Simulation summary

CoCu (#129) (pressure: 10 GPa) was studied in r²SCAN, where its volume equals 11 Å³ per atom. CoAgAu5 (#160) (moments aligned ferromagnetically) was studied in r²SCAN, where its density of states within about 0.4 eV of the Fermi level equals 0.418 states/eV per atom, its spin polarisation near the Fermi level equals -37.90 % and its largest spin moment on one atom equals 2.120 μB. Within vdW-DF-cx, Hf4Se7Te (#156) is found to have a density of states within about 0.4 eV of the Fermi level of 0.190 states/eV per atom. Within PBEsol, trigonal barium disilicide (+1.5% (11-20) biaxial strain) is found to have a computed band gap of 0.0 eV. As measured, unstrained BaSi2 (orthorhombic BaSi2 type, Pnma) has a band gap of 1.3 eV (300 K, indirect). Within PBEsol, NbIr2Co (#123) is found to have a volume of 14 Å³ per atom. Within OFR2, MnNi7 (Fm-3m) (at 8 GPa) is found to have a density of states within about 0.2 eV of the Fermi level of 1.031 states/eV per atom, a spin polarisation near the Fermi level of -58.42 % and a largest spin moment on one atom of 3.285 μB. 1T-tantalum(IV) sulfide (-0.75% uniaxial deformation along [11-20]) was studied in r²SCAN+D3(BJ), where its volume equals 19 Å³ per atom. As measured, unstrained TaS2 (Fmm2) has a volume of 35.06 Å³/atom (diffraction). Within HSE06+D3(BJ), C10H6F6N2O2 (#2) (pressure: 4 GPa) is found to have a computed band gap of 3.8 eV. Mg2TiAl (P4/mmm) was studied in SG4, where its density of states within about 0.2 eV of the Fermi level equals 0.583 states/eV per atom, its mean Fermi velocity equals 3.752 10⁵ m/s, its shear modulus (Hill average) equals 47.12 GPa, its Young's modulus (Hill average) equals 116.2 GPa, its elastic constant C11 equals 105.0 GPa and its elastic constant C12 equals 71.99 GPa. Within non-SCC DFTB+LJ (tight binding), C28H16N2 (#15) ([010], [001] shear strain component = +1.2%) is found to have a computed smallest direct gap of 1.889 eV. AuAsS4 (C2/c) was studied in LDA, where its computed band gap equals 0.7 eV. Within PBEsol, AgCu2BiF8 (#82) (-2.4% uniaxial deformation along [110]) is found to have a volume of 13 Å³ per atom.